Computed values

When monoclinic RhLiZnGa [Pm] (under uniaxial strain of +1.5% in the [001] direction) is calculated with r²SCAN, the volume is 13.8 Å³/atom.
We ran CHGNet 0.3.0 (machine-learned potential) on ScPd [Cmmm] and found that its volume is 18.2 Å³/atom. Experiment gives ScPd (Pm-3m) a volume of 17.69 Å³/atom (diffraction).
When orthorhombic LuMn₄FeAl₇ [Imm2] is calculated with GGA-PBE, the volume is 14.6 Å³/atom.
When rhombohedral SrLa₂RuO₆ [R-3] is calculated with GGA-PBEsol, the volume is 14.5 Å³/atom.
When willemite-II Si₃N₄ is calculated with GFN1-xTB (tight binding), the volume is 10.4 Å³/atom. Measurements on Si3N4 (P63/m) find a volume of 10.39 Å³/atom (200 K, diffraction).
When Co2Ni3Si10 [Immm] (-1.2% biaxial strain in the (001) plane) is calculated with r²SCAN, the volume is 12.5 Å³/atom.
When V3Fe [Pm-3n] is calculated with GGA-PBEsol, the volume is 12.1 Å³/atom.
We ran GGA-PBEsol on tetragonal GdSb₂ [P4/nmm] and found that its volume is 27.0 Å³/atom.
We ran r²SCAN on tetragonal Pb₃CdSSe₃ [P4mm] (under biaxial strain of +1% in the (001) plane) and found that its volume is 27.8 Å³/atom.
We ran GGA-PBEsol on In3GaAs2Sb2 [Pmm2] (-1.5% biaxial strain in the (001) plane) and found that its volume is 29.5 Å³/atom.
When tetragonal CO₂ [P4₂/mnm] (4 GPa) is calculated with rVV10, the volume is 11.4 Å³/atom. Experimentally, CO2 (Pa-3) at ambient pressure has a volume of 14.82 Å³/atom (150 K, diffraction).
We ran GGA-PBEsol on tetragonal YTi₂S₄I [P4/mmm] (under biaxial strain of -3% in the (001) plane) and found that its volume is 23.6 Å³/atom.
When trigonal Pt₂Co₅Ni₃ [P3m1] (10 GPa) is calculated with EAM (force field), the volume is 11.2 Å³/atom.
When rhombohedral Er₂SbSe [R-3m] is calculated with GGA-PBEsol, the volume is 26.6 Å³/atom.
We ran WC on rhombohedral Al₂NP [R3m] and found that its volume is 15.0 Å³/atom.
When tetragonal Cs₃AlF₆ [I4/mmm] is calculated with HSE, the volume is 20.9 Å³/atom. In the lab, Cs3AlF6 (Fm-3m) shows a volume of 20.26 Å³/atom (diffraction).